Relaxed structures from a DFT study of interstitial Pd in GeSe (Pnma)

They can include metastable forms and reference structures, such as a clean host or a free molecule. Learned potentials proposed many of the starting structures, and made any amorphous part.

A periodic cell (Ge24PdSe24, charge +3, net moment 1 μB), relaxed in HSE06:
49
Lattice="0 -3.7969 -9.0978 0 -11.3908 0 -10.9665 0 -4.5489" pbc="T T T"
Se -9.377 -8.506 -11.58
Se -9.343 -4.725 -11.495
Se -9.487 -12.335 -11.443
Ge -6.886 -8.49 -10.868
Ge -6.884 -4.67 -10.899
Ge -7.202 -12.302 -10.644
Ge -1.402 -8.545 -9.559
Ge -1.404 -12.389 -9.455
Ge -1.432 -4.797 -9.513
Se -7.262 -10.38 -9.156
Se -7.191 -6.593 -9.228
Se -3.852 -8.609 -9.06
Se -3.892 -4.798 -9.071
Se -7.251 -2.807 -9.127
Se -3.855 -12.406 -8.991
Ge -9.628 -6.593 -8.579
Ge -9.73 -10.451 -8.472
Ge -9.733 -2.822 -8.414
Ge -4.16 -6.728 -7.373
Ge -4.249 -2.927 -7.38
Ge -4.139 -10.482 -7.349
Se -1.62 -10.522 -6.889
Se -9.341 -8.492 -6.906
Se -1.603 -6.594 -6.907
Se -9.25 -12.281 -6.781
Se -9.239 -4.744 -6.844
Se -1.784 -2.886 -6.716
Ge -6.884 -8.463 -6.36
Ge -6.723 -12.306 -6.223
Ge -6.724 -4.693 -6.209
Ge -0.667 -8.536 -5.532
Ge -1.336 -12.343 -5.107
Ge -1.279 -4.784 -5.117
Se -3.512 -8.555 -4.754
Se -7.209 -10.314 -4.612
Se -7.212 -6.671 -4.565
Se -7.134 -2.804 -4.556
Se -3.833 -12.371 -4.467
Se -3.775 -4.81 -4.446
Ge -9.651 -2.749 -4.172
Ge -9.728 -6.675 -4.105
Ge -9.702 -10.446 -4.048
Pd -5.64 -8.569 -3.36
Ge -3.911 -10.365 -3.046
Ge -3.916 -6.792 -3
Ge -4.117 -2.904 -2.73
Se -1.668 -10.465 -2.125
Se -1.665 -6.715 -2.085
Se -1.659 -2.866 -2.143

A periodic cell (Ge24PdSe24, charge +2), relaxed in HSE06 with forces of up to 0.10 eV/Å left:
49
Lattice="0 -3.7969 -9.0978 0 -11.3908 0 -10.9665 0 -4.5489" pbc="T T T"
Ge -9.221 -14.132 -12.903
Se -9.275 -8.459 -11.531
Se -9.164 -12.224 -11.426
Se -9.217 -4.66 -11.43
Ge -6.789 -8.394 -10.89
Ge -6.7 -12.271 -10.748
Ge -6.748 -4.625 -10.699
Ge -1.302 -8.597 -9.603
Ge -1.452 -4.843 -9.625
Se -7.054 -10.305 -9.203
Se -7.174 -6.548 -9.143
Se -7.222 -2.732 -9.057
Se -3.738 -8.638 -9.006
Se -3.857 -4.856 -8.993
Se -3.791 -12.483 -8.89
Ge -9.512 -10.306 -8.679
Ge -9.667 -6.546 -8.562
Ge -9.726 -2.775 -8.501
Ge -4.02 -10.494 -7.28
Ge -4.045 -6.773 -7.299
Ge -4.077 -3.034 -7.219
Se -9.191 -8.456 -6.955
Se -9.207 -12.131 -6.905
Se -9.335 -4.671 -6.85
Se -1.577 -10.529 -6.727
Se -1.575 -6.699 -6.744
Se -1.626 -2.923 -6.676
Ge -6.695 -8.288 -6.406
Ge -6.712 -12.281 -6.335
Ge -6.832 -4.604 -6.345
Pd -10.783 -10.452 -5.579
Ge -1.298 -8.618 -5.067
Ge -1.403 -12.394 -4.996
Ge -1.308 -4.812 -5.035
Se -6.938 -10.308 -4.695
Se -3.917 -12.475 -4.614
Se -3.828 -8.559 -4.637
Se -7.1 -6.517 -4.649
Se -7.154 -2.728 -4.646
Se -3.779 -4.848 -4.49
Ge -9.559 -6.57 -4.117
Ge -9.621 -2.759 -4.089
Ge -4.634 -10.494 -3.154
Ge -4.164 -6.757 -2.869
Ge -4.156 -2.938 -2.849
Se -1.927 -10.598 -2.366
Se -1.657 -6.75 -2.187
Se -1.67 -2.929 -2.217
Ge -1.562 -8.738 -0.744

A periodic cell (Ge24PdSe24, charge +1, net moment 1 μB), relaxed in HSE06 with forces of up to 0.13 eV/Å left:
49
Lattice="0 -3.7969 -9.0978 0 -11.3908 0 -10.9665 0 -4.5489" pbc="T T T"
Se -9.35 -8.496 -11.523
Se -9.309 -4.713 -11.492
Se -9.444 -12.309 -11.444
Ge -6.866 -8.484 -10.851
Ge -6.855 -4.657 -10.839
Ge -7.122 -12.288 -10.662
Ge -1.381 -12.392 -9.577
Ge -1.379 -8.539 -9.583
Ge -1.405 -4.748 -9.593
Se -7.196 -6.589 -9.195
Se -7.263 -10.365 -9.132
Se -7.269 -2.801 -9.106
Se -3.82 -12.379 -8.985
Se -3.822 -8.608 -9.002
Se -3.851 -4.788 -9.035
Ge -9.662 -6.592 -8.594
Ge -9.73 -10.43 -8.513
Ge -9.759 -2.811 -8.481
Ge -4.153 -2.91 -7.351
Ge -4.077 -10.484 -7.295
Ge -4.093 -6.753 -7.281
Se -9.344 -8.488 -6.926
Se -1.569 -6.605 -6.887
Se -9.309 -4.72 -6.877
Se -9.308 -12.291 -6.83
Se -1.574 -10.527 -6.848
Se -1.675 -2.869 -6.747
Ge -6.788 -12.292 -6.274
Ge -6.872 -8.45 -6.342
Ge -6.815 -4.681 -6.284
Ge -0.912 -8.562 -5.351
Ge -1.348 -12.358 -5.074
Ge -1.302 -4.767 -5.121
Se -3.489 -8.521 -4.755
Se -7.218 -10.338 -4.645
Se -7.23 -6.603 -4.634
Se -3.784 -4.791 -4.552
Se -7.145 -2.795 -4.598
Se -3.826 -12.406 -4.5
Ge -9.706 -6.62 -4.088
Ge -9.637 -2.782 -4.125
Ge -9.701 -10.421 -4.035
Pd -5.542 -8.685 -3.348
Ge -3.926 -6.775 -3.017
Ge -4.138 -2.936 -2.846
Ge -4.168 -10.664 -2.674
Se -1.717 -10.44 -2.218
Se -1.609 -6.672 -2.152
Se -1.688 -2.875 -2.18

A periodic cell (Ge24PdSe24), relaxed in HSE06:
49
Lattice="0 -3.7969 -9.0978 0 -11.3908 0 -10.9665 0 -4.5489" pbc="T T T"
Se -9.277 -12.315 -11.506
Se -9.268 -4.695 -11.526
Se -9.342 -8.529 -11.428
Ge -6.839 -12.28 -10.785
Ge -6.806 -4.679 -10.813
Ge -6.984 -8.528 -10.643
Ge -1.394 -12.247 -9.615
Ge -1.34 -8.522 -9.606
Ge -1.34 -4.687 -9.559
Se -7.259 -10.422 -9.068
Se -7.218 -6.575 -9.12
Se -7.206 -2.812 -9.146
Se -3.809 -12.329 -8.996
Se -3.779 -8.522 -8.959
Se -3.784 -4.773 -8.941
Ge -9.756 -10.435 -8.469
Ge -9.7 -6.624 -8.545
Ge -9.689 -2.788 -8.549
Ge -4.09 -10.455 -7.322
Ge -4.023 -6.654 -7.248
Ge -4.022 -2.95 -7.164
Se -9.331 -8.507 -6.861
Se -9.331 -4.701 -6.92
Se -1.511 -2.749 -6.855
Se -9.274 -12.325 -6.83
Se -1.524 -6.668 -6.782
Se -1.615 -10.392 -6.72
Ge -6.842 -4.691 -6.362
Ge -6.762 -12.283 -6.292
Ge -6.809 -8.506 -6.346
Ge -0.976 -4.705 -5.236
Ge -1.308 -12.294 -5.089
Ge -1.32 -8.509 -5.028
Se -3.475 -4.549 -4.771
Se -7.202 -6.592 -4.706
Se -3.781 -12.285 -4.599
Se -7.083 -10.378 -4.624
Se -7.135 -2.844 -4.63
Se -3.796 -8.522 -4.476
Ge -9.569 -10.397 -4.134
Ge -9.609 -2.842 -4.056
Ge -9.673 -6.618 -4.04
Pd -5.497 -4.959 -3.409
Ge -4.128 -10.471 -2.893
Ge -3.978 -2.858 -2.918
Ge -4.244 -6.889 -2.537
Se -1.685 -10.415 -2.157
Se -1.756 -6.542 -2.245
Se -1.548 -2.797 -2.143

A periodic cell (Ge24PdSe24, charge -1, net moment 1 μB), relaxed in HSE06 with forces of up to 0.10 eV/Å left:
49
Lattice="0 -3.7969 -9.0978 0 -11.3908 0 -10.9665 0 -4.5489" pbc="T T T"
Ge -9.908 -10.475 -13.003
Se -9.392 -4.763 -11.461
Se -9.456 -12.401 -11.357
Se -9.447 -8.515 -11.419
Ge -6.938 -12.21 -11.106
Ge -6.944 -8.502 -10.976
Ge -6.897 -4.687 -10.973
Se -7.159 -10.403 -9.281
Se -7.163 -6.62 -9.282
Se -7.164 -2.833 -9.276
Se -3.72 -8.681 -9.211
Se -3.678 -4.807 -9.181
Se -3.732 -12.459 -9.108
Ge -9.583 -10.443 -8.631
Ge -9.585 -6.639 -8.609
Ge -9.578 -2.902 -8.62
Ge -4.041 -6.701 -7.575
Ge -4.154 -10.539 -7.493
Ge -4.098 -2.983 -7.442
Se -9.254 -12.338 -6.952
Se -9.317 -8.535 -6.934
Se -9.222 -4.77 -6.896
Se -1.714 -10.53 -6.755
Se -1.646 -6.695 -6.801
Se -1.661 -2.938 -6.726
Ge -6.753 -4.241 -6.634
Ge -6.827 -12.3 -6.2
Ge -6.883 -8.415 -6.148
Pd -5.479 -6.144 -5.763
Ge -1.337 -8.6 -5.101
Ge -1.236 -4.839 -5.09
Ge -1.361 -12.415 -5.043
Se -3.827 -12.451 -4.504
Se -7.183 -10.444 -4.486
Se -3.781 -8.602 -4.48
Se -7.197 -2.804 -4.549
Se -3.7 -4.858 -4.375
Se -7.428 -6.766 -4.305
Ge -9.675 -2.86 -4.054
Ge -9.659 -10.473 -4.019
Ge -4.119 -10.544 -2.83
Ge -4.115 -2.929 -2.759
Ge -4.033 -6.753 -2.697
Se -1.619 -10.512 -2.287
Se -1.596 -2.925 -2.287
Se -1.55 -6.766 -2.238
Ge -1.238 -8.649 -0.565
Ge -1.239 -4.819 -0.604
Ge -1.19 -1.017 -0.638

A periodic cell (Ge24PdSe24, charge +2, net moment 2 μB), relaxed in HSE06:
49
Lattice="0 -3.7969 -9.0978 0 -11.3908 0 -10.9665 0 -4.5489" pbc="T T T"
Ge -9.269 -14.175 -12.88
Se -9.25 -8.483 -11.506
Se -9.14 -12.24 -11.403
Se -9.19 -4.705 -11.375
Ge -6.778 -8.4 -10.842
Ge -6.672 -12.293 -10.745
Ge -6.74 -4.681 -10.645
Ge -1.291 -8.56 -9.604
Se -7.022 -10.335 -9.187
Se -7.226 -6.607 -9.068
Se -3.725 -8.606 -9.006
Se -3.781 -4.81 -8.971
Se -7.189 -2.762 -9.046
Se -3.831 -12.443 -8.914
Ge -9.493 -10.364 -8.731
Ge -9.707 -2.833 -8.567
Ge -9.748 -6.596 -8.52
Ge -4.041 -10.473 -7.295
Ge -4.014 -6.752 -7.293
Ge -4.066 -2.967 -7.216
Se -9.215 -12.201 -6.979
Se -9.235 -8.565 -6.912
Se -9.355 -4.696 -6.867
Se -1.594 -10.508 -6.741
Se -1.559 -6.686 -6.735
Se -1.606 -2.895 -6.683
Ge -6.71 -8.362 -6.361
Ge -6.843 -4.627 -6.355
Ge -6.733 -12.291 -6.337
Pd -10.72 -10.433 -5.699
Ge -1.396 -12.364 -5.01
Ge -1.322 -8.617 -5.048
Ge -1.282 -4.789 -5.046
Se -6.967 -10.344 -4.671
Se -7.166 -2.756 -4.652
Se -3.913 -12.468 -4.626
Se -3.85 -8.544 -4.634
Se -7.09 -6.535 -4.648
Se -3.756 -4.81 -4.486
Ge -9.534 -6.594 -4.084
Ge -9.617 -2.779 -4.05
Ge -4.62 -10.511 -3.137
Ge -4.165 -6.727 -2.879
Ge -4.173 -2.911 -2.852
Se -2.031 -10.48 -2.411
Se -1.667 -6.702 -2.195
Se -1.66 -2.868 -2.223
Ge -1.53 -8.673 -0.687
Ge -1.476 -0.901 -0.705

A periodic cell (Ge24PdSe24, charge +2), relaxed in HSE06:
49
Lattice="0 -3.7969 -9.0978 0 -11.3908 0 -10.9665 0 -4.5489" pbc="T T T"
Ge -9.2 -14.17 -12.894
Se -9.282 -8.487 -11.543
Se -9.173 -12.254 -11.435
Se -9.209 -4.692 -11.428
Ge -6.794 -8.415 -10.89
Ge -6.692 -12.275 -10.76
Ge -6.73 -4.688 -10.702
Ge -1.503 -12.428 -9.718
Ge -1.314 -8.566 -9.617
Se -7.067 -10.321 -9.203
Se -7.179 -6.592 -9.125
Se -7.185 -2.772 -9.093
Se -3.748 -8.616 -9.008
Se -3.813 -4.83 -8.981
Se -3.817 -12.44 -8.924
Ge -9.521 -10.361 -8.679
Ge -9.687 -6.58 -8.54
Ge -9.683 -2.803 -8.542
Ge -4.055 -10.484 -7.293
Ge -4.049 -6.758 -7.301
Ge -4.084 -2.975 -7.239
Se -9.185 -12.202 -6.941
Se -9.215 -8.524 -6.924
Se -9.322 -4.689 -6.861
Se -1.603 -10.515 -6.736
Se -1.594 -6.677 -6.741
Se -1.639 -2.902 -6.675
Ge -6.704 -12.317 -6.357
Ge -6.717 -8.325 -6.377
Ge -6.825 -4.637 -6.335
Pd -10.77 -10.427 -5.551
Ge -1.311 -8.61 -5.068
Ge -1.385 -12.372 -5.002
Ge -1.312 -4.793 -5.034
Se -6.937 -10.339 -4.695
Se -7.161 -2.747 -4.655
Se -3.892 -12.454 -4.601
Se -3.834 -8.548 -4.618
Se -7.121 -6.544 -4.637
Se -3.784 -4.823 -4.489
Ge -9.584 -6.606 -4.12
Ge -9.628 -2.781 -4.095
Ge -4.595 -10.49 -3.134
Ge -4.164 -6.73 -2.856
Ge -4.166 -2.916 -2.841
Se -1.916 -10.496 -2.351
Se -1.676 -6.708 -2.185
Se -1.674 -2.886 -2.218
Ge -1.459 -0.957 -0.615

A periodic cell (Ge24PdSe24, charge +3, net moment 1 μB), relaxed in DD-RSH-CAM:
49
Lattice="0 -3.7969 -9.0978 0 -11.3908 0 -10.9665 0 -4.5489" pbc="T T T"
Se -9.372 -8.503 -11.582
Se -9.344 -4.728 -11.496
Se -9.494 -12.335 -11.445
Ge -6.872 -8.489 -10.869
Ge -6.877 -4.667 -10.9
Ge -7.205 -12.301 -10.64
Ge -1.391 -8.545 -9.555
Ge -1.392 -12.387 -9.452
Ge -1.423 -4.798 -9.507
Se -7.268 -10.374 -9.151
Se -7.193 -6.591 -9.227
Se -3.851 -8.611 -9.062
Se -3.893 -4.801 -9.078
Se -7.257 -2.809 -9.122
Se -3.854 -12.407 -8.998
Ge -9.641 -6.595 -8.58
Ge -9.748 -10.45 -8.472
Ge -9.752 -2.824 -8.416
Ge -4.171 -6.731 -7.37
Ge -4.262 -2.928 -7.386
Ge -4.15 -10.485 -7.348
Se -1.622 -10.521 -6.891
Se -9.343 -8.492 -6.901
Se -1.604 -6.594 -6.907
Se -9.254 -12.283 -6.783
Se -9.243 -4.744 -6.844
Se -1.789 -2.886 -6.721
Ge -6.877 -8.463 -6.36
Ge -6.713 -12.306 -6.226
Ge -6.712 -4.691 -6.209
Ge -0.658 -8.535 -5.525
Ge -1.322 -12.344 -5.108
Ge -1.262 -4.782 -5.12
Se -3.497 -8.554 -4.741
Se -7.218 -10.322 -4.615
Se -7.217 -6.664 -4.567
Se -7.131 -2.802 -4.554
Se -3.827 -12.375 -4.472
Se -3.764 -4.806 -4.45
Ge -9.659 -2.749 -4.179
Ge -9.716 -10.45 -4.055
Ge -9.74 -6.671 -4.111
Pd -5.643 -8.572 -3.358
Ge -3.913 -10.373 -3.033
Ge -3.923 -6.783 -2.986
Ge -4.124 -2.905 -2.736
Se -1.653 -10.468 -2.125
Se -1.654 -6.712 -2.085
Se -1.657 -2.865 -2.142

A periodic cell (Ge24PdSe24, charge +2), relaxed in DD-RSH-CAM:
49
Lattice="0 -3.7969 -9.0978 0 -11.3908 0 -10.9665 0 -4.5489" pbc="T T T"
Ge -9.219 -14.134 -12.899
Se -9.274 -8.458 -11.53
Se -9.161 -12.223 -11.421
Se -9.211 -4.665 -11.426
Ge -6.776 -8.394 -10.89
Ge -6.682 -12.27 -10.748
Ge -6.729 -4.631 -10.7
Ge -1.291 -8.598 -9.607
Ge -1.454 -4.84 -9.633
Se -7.049 -10.303 -9.198
Se -7.175 -6.55 -9.138
Se -7.219 -2.738 -9.061
Se -3.735 -8.642 -9.006
Se -3.861 -4.862 -8.99
Se -3.808 -12.482 -8.89
Ge -9.517 -10.311 -8.682
Ge -9.683 -6.547 -8.559
Ge -9.736 -2.776 -8.505
Ge -4.029 -10.498 -7.275
Ge -4.052 -6.781 -7.295
Ge -4.087 -3.033 -7.216
Se -9.193 -8.459 -6.952
Se -9.198 -12.143 -6.914
Se -9.339 -4.673 -6.846
Se -1.574 -10.533 -6.731
Se -1.573 -6.698 -6.748
Se -1.625 -2.92 -6.681
Ge -6.685 -8.283 -6.413
Ge -6.698 -12.28 -6.344
Ge -6.826 -4.601 -6.348
Pd -10.783 -10.45 -5.575
Ge -1.285 -8.622 -5.067
Ge -1.392 -12.393 -4.991
Ge -1.297 -4.809 -5.038
Se -6.934 -10.303 -4.701
Se -3.916 -12.475 -4.613
Se -3.824 -8.56 -4.636
Se -7.101 -6.516 -4.649
Se -7.157 -2.725 -4.649
Se -3.779 -4.847 -4.496
Ge -9.57 -6.572 -4.118
Ge -9.634 -2.759 -4.092
Ge -4.645 -10.495 -3.145
Ge -4.181 -6.754 -2.874
Ge -4.17 -2.939 -2.85
Se -1.936 -10.584 -2.357
Se -1.668 -6.744 -2.193
Se -1.671 -2.927 -2.22
Ge -1.554 -8.718 -0.719

A periodic cell (Ge24PdSe24, charge +1, net moment 1 μB), relaxed in DD-RSH-CAM:
49
Lattice="0 -3.7969 -9.0978 0 -11.3908 0 -10.9665 0 -4.5489" pbc="T T T"
Se -9.346 -8.495 -11.524
Se -9.308 -4.716 -11.491
Se -9.454 -12.31 -11.441
Ge -6.852 -8.483 -10.85
Ge -6.844 -4.655 -10.839
Ge -7.127 -12.285 -10.654
Ge -1.37 -12.389 -9.574
Ge -1.368 -8.537 -9.58
Ge -1.395 -4.752 -9.589
Se -7.197 -6.587 -9.194
Se -7.268 -10.359 -9.123
Se -7.275 -2.803 -9.1
Se -3.82 -12.378 -8.99
Se -3.821 -8.61 -9.004
Se -3.852 -4.791 -9.041
Ge -9.675 -6.592 -8.596
Ge -9.746 -10.429 -8.511
Ge -9.776 -2.814 -8.481
Ge -4.164 -2.911 -7.356
Ge -4.086 -10.485 -7.293
Ge -4.102 -6.757 -7.275
Se -1.573 -10.528 -6.852
Se -9.349 -8.486 -6.921
Se -1.567 -6.601 -6.892
Se -9.312 -4.721 -6.873
Se -9.311 -12.293 -6.829
Se -1.677 -2.868 -6.75
Ge -6.779 -12.292 -6.276
Ge -6.869 -8.45 -6.345
Ge -6.806 -4.679 -6.284
Ge -0.894 -8.559 -5.355
Ge -1.336 -12.357 -5.074
Ge -1.288 -4.765 -5.121
Se -3.473 -8.526 -4.749
Se -7.228 -10.342 -4.649
Se -7.237 -6.6 -4.635
Se -3.779 -4.792 -4.555
Se -7.143 -2.794 -4.593
Se -3.825 -12.409 -4.503
Ge -9.72 -6.619 -4.09
Ge -9.646 -2.782 -4.131
Ge -9.717 -10.425 -4.038
Pd -5.544 -8.682 -3.345
Ge -3.924 -6.771 -3.01
Ge -4.148 -2.941 -2.847
Ge -4.162 -10.666 -2.681
Se -1.708 -10.443 -2.218
Se -1.596 -6.668 -2.155
Se -1.687 -2.875 -2.182

A periodic cell (Ge24PdSe24), relaxed in DD-RSH-CAM:
49
Lattice="0 -3.7969 -9.0978 0 -11.3908 0 -10.9665 0 -4.5489" pbc="T T T"
Se -9.275 -12.317 -11.507
Se -9.265 -4.694 -11.526
Se -9.342 -8.53 -11.425
Ge -6.831 -12.281 -10.785
Ge -6.795 -4.678 -10.813
Ge -6.979 -8.525 -10.632
Ge -1.385 -12.248 -9.611
Ge -1.33 -8.52 -9.602
Ge -1.331 -4.685 -9.555
Se -7.262 -10.426 -9.062
Se -7.219 -6.567 -9.11
Se -7.206 -2.812 -9.141
Se -3.813 -12.33 -9.004
Se -3.78 -8.524 -8.965
Se -3.785 -4.772 -8.943
Ge -9.7 -2.787 -8.551
Ge -9.772 -10.437 -8.471
Ge -9.713 -6.623 -8.546
Ge -4.1 -10.457 -7.322
Ge -4.031 -6.655 -7.247
Ge -4.028 -2.952 -7.158
Se -9.334 -8.509 -6.862
Se -9.336 -4.7 -6.918
Se -1.507 -2.747 -6.859
Se -9.277 -12.324 -6.827
Se -1.522 -6.668 -6.786
Se -1.616 -10.392 -6.72
Ge -6.839 -4.689 -6.363
Ge -6.754 -12.279 -6.294
Ge -6.802 -8.508 -6.349
Ge -0.957 -4.703 -5.24
Ge -1.297 -12.295 -5.087
Ge -1.309 -8.507 -5.025
Se -3.463 -4.557 -4.772
Se -7.206 -6.598 -4.708
Se -3.782 -12.287 -4.603
Se -7.081 -10.376 -4.618
Se -7.138 -2.837 -4.63
Se -3.797 -8.521 -4.476
Ge -9.578 -10.397 -4.141
Ge -9.62 -2.842 -4.06
Ge -9.685 -6.62 -4.044
Pd -5.498 -4.958 -3.405
Ge -4.138 -10.474 -2.893
Ge -3.978 -2.857 -2.921
Ge -4.248 -6.89 -2.534
Se -1.686 -10.415 -2.16
Se -1.754 -6.542 -2.244
Se -1.545 -2.795 -2.144

A periodic cell (Ge24PdSe24, charge -1, net moment 1 μB), relaxed in DD-RSH-CAM:
49
Lattice="0 -3.7969 -9.0978 0 -11.3908 0 -10.9665 0 -4.5489" pbc="T T T"
Ge -10.007 -10.497 -12.944
Se -9.359 -4.775 -11.478
Se -9.454 -8.505 -11.407
Se -9.469 -12.428 -11.326
Ge -6.942 -12.183 -11.129
Ge -6.927 -8.495 -10.99
Ge -6.853 -4.678 -10.952
Se -7.146 -10.396 -9.29
Se -7.14 -6.621 -9.275
Se -7.124 -2.815 -9.259
Se -3.707 -8.696 -9.222
Se -3.66 -4.798 -9.173
Se -3.72 -12.438 -9.108
Ge -9.587 -10.458 -8.669
Ge -9.585 -6.63 -8.625
Ge -9.558 -2.91 -8.638
Ge -4.026 -6.715 -7.592
Ge -4.165 -10.536 -7.485
Ge -4.099 -2.969 -7.448
Se -9.251 -12.339 -6.97
Se -9.353 -8.553 -6.978
Se -9.199 -4.779 -6.903
Se -1.63 -6.688 -6.799
Se -1.712 -10.532 -6.724
Se -1.658 -2.933 -6.698
Ge -6.71 -4.291 -6.63
Ge -6.816 -12.279 -6.205
Ge -6.927 -8.409 -6.161
Pd -5.471 -6.222 -5.757
Ge -1.353 -8.582 -5.074
Ge -1.238 -4.835 -5.064
Ge -1.374 -12.419 -5
Se -7.177 -2.808 -4.577
Se -3.854 -12.444 -4.498
Se -7.178 -10.441 -4.495
Se -3.816 -8.591 -4.482
Se -3.72 -4.841 -4.366
Se -7.516 -6.746 -4.342
Ge -9.673 -2.871 -4.065
Ge -9.66 -10.472 -4.014
Ge -4.138 -10.534 -2.816
Ge -4.064 -6.739 -2.687
Ge -4.131 -2.921 -2.74
Se -1.616 -10.512 -2.299
Se -1.586 -2.922 -2.283
Se -1.551 -6.763 -2.249
Ge -1.213 -8.642 -0.582
Ge -1.21 -4.828 -0.61
Ge -1.151 -1.013 -0.646

A periodic cell (Ge24PdSe24, charge +2, net moment 2 μB), relaxed in DD-RSH-CAM:
49
Lattice="0 -3.7969 -9.0978 0 -11.3908 0 -10.9665 0 -4.5489" pbc="T T T"
Ge -9.263 -14.165 -12.881
Se -9.245 -8.498 -11.513
Se -9.127 -12.231 -11.403
Se -9.181 -4.698 -11.379
Ge -6.762 -8.391 -10.848
Ge -6.653 -12.282 -10.733
Ge -6.722 -4.691 -10.645
Ge -1.275 -8.562 -9.603
Se -7.021 -10.316 -9.18
Se -7.225 -6.613 -9.063
Se -7.19 -2.77 -9.053
Se -3.725 -8.605 -9.017
Se -3.793 -4.827 -8.97
Se -3.839 -12.436 -8.903
Ge -9.504 -10.369 -8.736
Ge -9.73 -2.831 -8.575
Ge -9.769 -6.586 -8.52
Ge -4.048 -10.468 -7.291
Ge -4.027 -6.763 -7.287
Ge -4.074 -2.975 -7.216
Se -9.221 -12.21 -6.978
Se -9.232 -8.559 -6.925
Se -9.358 -4.682 -6.865
Se -1.589 -10.517 -6.746
Se -1.56 -6.683 -6.735
Se -1.604 -2.896 -6.687
Ge -6.699 -8.347 -6.369
Ge -6.833 -4.625 -6.364
Ge -6.726 -12.283 -6.348
Pd -10.72 -10.429 -5.696
Ge -1.382 -12.369 -5.004
Ge -1.312 -8.622 -5.045
Ge -1.266 -4.787 -5.046
Se -6.952 -10.339 -4.672
Se -7.173 -2.75 -4.664
Se -3.912 -12.466 -4.629
Se -3.85 -8.556 -4.625
Se -7.08 -6.53 -4.646
Se -3.752 -4.811 -4.487
Ge -9.539 -6.602 -4.102
Ge -9.628 -2.781 -4.047
Ge -4.641 -10.519 -3.12
Ge -4.175 -6.731 -2.883
Ge -4.186 -2.91 -2.858
Se -2.049 -10.488 -2.397
Se -1.673 -6.696 -2.193
Se -1.669 -2.877 -2.217
Ge -1.53 -8.67 -0.677
Ge -1.472 -0.912 -0.689

A periodic cell (Ge24PdSe24, charge +2), relaxed in DD-RSH-CAM:
49
Lattice="0 -3.7969 -9.0978 0 -11.3908 0 -10.9665 0 -4.5489" pbc="T T T"
Ge -9.196 -14.172 -12.896
Se -9.276 -8.482 -11.541
Se -9.161 -12.253 -11.432
Se -9.2 -4.695 -11.425
Ge -6.777 -8.414 -10.88
Ge -6.665 -12.273 -10.755
Ge -6.71 -4.686 -10.694
Ge -1.506 -12.42 -9.708
Ge -1.299 -8.566 -9.622
Se -7.059 -10.321 -9.19
Se -7.186 -6.592 -9.116
Se -7.182 -2.77 -9.089
Se -3.741 -8.621 -9.006
Se -3.825 -4.834 -8.977
Se -3.834 -12.445 -8.919
Ge -9.526 -10.358 -8.686
Ge -9.713 -6.579 -8.538
Ge -9.697 -2.805 -8.548
Ge -4.064 -10.489 -7.285
Ge -4.053 -6.763 -7.294
Ge -4.096 -2.981 -7.227
Se -9.185 -12.205 -6.953
Se -9.219 -8.519 -6.922
Se -9.334 -4.69 -6.856
Se -1.598 -10.514 -6.74
Se -1.586 -6.687 -6.745
Se -1.637 -2.901 -6.681
Ge -6.697 -12.313 -6.364
Ge -6.707 -8.316 -6.39
Ge -6.824 -4.628 -6.346
Pd -10.769 -10.425 -5.555
Ge -1.296 -8.615 -5.061
Ge -1.378 -12.373 -5
Ge -1.297 -4.795 -5.04
Se -6.929 -10.332 -4.704
Se -7.162 -2.745 -4.655
Se -3.896 -12.458 -4.606
Se -3.832 -8.553 -4.621
Se -7.116 -6.538 -4.642
Se -3.78 -4.821 -4.497
Ge -9.585 -6.605 -4.116
Ge -9.64 -2.777 -4.096
Ge -4.606 -10.496 -3.128
Ge -4.18 -6.731 -2.868
Ge -4.184 -2.919 -2.845
Se -1.929 -10.496 -2.341
Se -1.685 -6.706 -2.19
Se -1.678 -2.885 -2.225
Ge -1.461 -0.961 -0.611

A periodic cell (Ge24PdSe24), relaxed in HSE06:
49
Lattice="0 -3.7969 -9.0978 0 -11.3908 0 -10.9665 0 -4.5489" pbc="T T T"
Se -9.263 -8.501 -11.515
Se -9.275 -4.724 -11.491
Se -9.337 -12.314 -11.421
Ge -6.807 -8.472 -10.812
Ge -6.83 -4.681 -10.797
Ge -6.98 -12.332 -10.645
Ge -1.34 -12.312 -9.611
Ge -1.339 -8.496 -9.572
Ge -1.392 -4.658 -9.626
Se -7.204 -6.592 -9.152
Se -7.226 -10.376 -9.13
Se -7.259 -2.835 -9.07
Se -3.802 -4.734 -8.994
Se -3.774 -12.325 -8.949
Se -3.778 -8.561 -8.937
Ge -9.7 -10.422 -8.541
Ge -9.684 -6.593 -8.547
Ge -9.752 -2.837 -8.466
Ge -4.087 -2.865 -7.313
Ge -4.019 -10.446 -7.247
Ge -4.032 -6.737 -7.167
Se -9.328 -12.301 -6.853
Se -9.334 -8.506 -6.91
Se -1.521 -6.554 -6.859
Se -1.527 -10.47 -6.782
Se -9.27 -4.731 -6.83
Se -1.609 -2.793 -6.734
Ge -6.847 -8.484 -6.366
Ge -6.807 -12.3 -6.346
Ge -6.763 -4.692 -6.288
Ge -0.989 -8.509 -5.233
Ge -1.303 -4.696 -5.103
Ge -1.314 -12.309 -5.028
Se -3.475 -8.334 -4.767
Se -7.208 -10.386 -4.708
Se -7.147 -6.643 -4.626
Se -3.77 -4.697 -4.597
Se -7.096 -2.782 -4.63
Se -3.789 -12.319 -4.47
Ge -9.619 -6.635 -4.054
Ge -9.573 -2.808 -4.118
Ge -9.671 -10.412 -4.025
Pd -5.496 -8.76 -3.41
Ge -3.997 -6.646 -2.908
Ge -4.131 -2.882 -2.891
Ge -4.234 -10.681 -2.533
Se -1.747 -10.336 -2.248
Se -1.555 -6.601 -2.171
Se -1.687 -2.83 -2.167
